Task: estimate the PBE0 result for LiSrAlF6 [P-31c].
Answer: elastic constant C33 104 GPa, elastic constant C44 43.4 GPa and elastic constant C66 32.2 GPa

Q: What does HSE06 give for rutile O₂Sn?
A: The elastic constant C33 is 454 GPa, the elastic constant C44 is 101 GPa and the elastic constant C66 is 206 GPa.
In the lab, it shows a C33 of 449.6 GPa (single crystal), a C44 of 103 GPa (single crystal, ultrasonic pulse superposition) and a C66 of 207.4 GPa (cassiterite (rutile structure), 298 K).

Task: estimate the rVV10 result for corundum-type Cr₂O₃.
Answer: elastic constant C33 320 GPa, elastic constant C44 138 GPa and elastic constant C66 89.9 GPa
Experimentally, Cr2O3 (R-3c) has a C33 of 362 GPa (single crystal) and a C44 of 159 GPa (single crystal).

Task: estimate the r²SCAN+rVV10 result for cubic FeO₄V₂.
Answer: elastic constant C33 288 GPa, elastic constant C44 69.6 GPa and elastic constant C66 69.6 GPa

Q: What does r²SCAN+D4 give for face-centered cubic Rh?
A: The elastic constant C33 is 461 GPa, the elastic constant C44 is 203 GPa and the elastic constant C66 is 203 GPa.
Measurements on it find a C44 of 184.1 GPa (single crystal, 300 K).

Task: estimate the revTPSS result for rock-salt SrSe [Fm-3m].
Answer: elastic constant C33 101 GPa, elastic constant C44 21.4 GPa and elastic constant C66 21.4 GPa

Task: estimate the r²SCAN+rVV10 result for RhAs3 [Im-3].
Answer: elastic constant C33 256 GPa, elastic constant C44 80.6 GPa and elastic constant C66 80.6 GPa

Task: estimate the BLYP result for rock-salt RbCl [Fm-3m].
Answer: elastic constant C33 27.8 GPa, elastic constant C44 5.5 GPa and elastic constant C66 5.5 GPa
As measured, it has a C44 of 4.93 GPa (NaCl type, single crystal, 4.2 K).

Task: estimate the r²SCANh result for awaruite (FeNi₃).
Answer: elastic constant C33 280 GPa, elastic constant C44 143 GPa and elastic constant C66 143 GPa
In the lab, FeNi3 (Pm-3m) shows a C44 of 124 GPa (298 K).

Q: What does revTPSS give for ErO₄V [I4₁/amd, no. 141]?
A: The elastic constant C33 is 318 GPa, the elastic constant C44 is 47.2 GPa and the elastic constant C66 is 18.5 GPa.
When it is measured, the C33 is 313 GPa (Brillouin scattering), the C44 is 50.1 GPa (Brillouin scattering) and the C66 is 17.7 GPa (Brillouin scattering).

Q: What does HSE06+D3 give for BaV₂O₆·H₂O [P2₁2₁2₁, no. 19]?
A: The elastic constant C33 is 36.8 GPa, the elastic constant C44 is 16.5 GPa and the elastic constant C66 is 28.8 GPa.

Q: What does r²SCAN+rVV10 give for antifluorite Mg₂Sn?
A: The elastic constant C33 is 89.7 GPa, the elastic constant C44 is 40.6 GPa and the elastic constant C66 is 40.6 GPa.
As measured, it has a C44 of 36.6 GPa (300 K).

Task: estimate the BLYP result for hcp Tc [P63/mmc].
Answer: elastic constant C33 476 GPa, elastic constant C44 104 GPa and elastic constant C66 120 GPa

Q: What does SCAN give for B₆La [Pm3̄m, no. 221]?
A: The elastic constant C33 is 497 GPa, the elastic constant C44 is 94.3 GPa and the elastic constant C66 is 94.3 GPa.
Experimentally, it has a C44 of 90.1 GPa (single crystal, 300 K, sound velocity).

Task: estimate the r²SCANh result for Cl₄CuRb₂ [Cmce, no. 64].
Answer: elastic constant C33 29.7 GPa, elastic constant C44 14.2 GPa and elastic constant C66 5.4 GPa

Q: What does rVV10 give for beta-GaS [P6₃/mmc, no. 194]?
A: The elastic constant C33 is 44.6 GPa, the elastic constant C44 is 10.0 GPa and the elastic constant C66 is 38.8 GPa.
When GaS (P63/mmc) is measured, the C33 is 36 GPa (295 K, ultrasound), the C44 is 13.3 GPa (β, neutron scattering) and the C66 is 44.3 GPa (Brillouin scattering by Polian et al.).

Q: What does rev-vdW-DF2 give for tetragonal zircon BiO₄V?
A: The elastic constant C33 is 268 GPa, the elastic constant C44 is 35.2 GPa and the elastic constant C66 is 8.7 GPa.

Task: estimate the HSE06+D3 result for 2H-S₂Sn [P3̄m1, no. 164].
Answer: elastic constant C33 39.9 GPa, elastic constant C44 14.2 GPa and elastic constant C66 53.5 GPa
Experiment gives S2Sn (P-3m1) a C33 of 39 GPa (2H (also labelled 1T), trigonal berndtite, single crystal, 295 K, rho*v_L^2 from time-domain Brillouin scattering velocity).

Q: What does revPBE+D3 give for β-B₂HfO₅?
A: The elastic constant C33 is 432 GPa, the elastic constant C44 is 149 GPa and the elastic constant C66 is 125 GPa.

Q: What does rVV10 give for NaO₆Si₂V pyroxene?
A: The elastic constant C33 is 260 GPa, the elastic constant C44 is 59.7 GPa and the elastic constant C66 is 91.1 GPa.

Task: estimate the rVV10 result for CaO₃Pt [Cmcm, no. 63].
Answer: elastic constant C33 296 GPa, elastic constant C44 64.9 GPa and elastic constant C66 79.2 GPa

Task: estimate the revPBE result for monazite LaO₄P.
Answer: elastic constant C33 114 GPa, elastic constant C44 38.9 GPa and elastic constant C66 41.3 GPa

Task: estimate the vdW-DF-cx result for cubic O₃SrTi [Pm3̄m, no. 221].
Answer: elastic constant C33 347 GPa, elastic constant C44 116 GPa and elastic constant C66 116 GPa
In experiments on it, the C44 is 123.6 GPa (cubic, single crystal).

Q: What does B3LYP give for C15 Al₂Ca?
A: The elastic constant C33 is 105 GPa, the elastic constant C44 is 33.4 GPa and the elastic constant C66 is 33.4 GPa.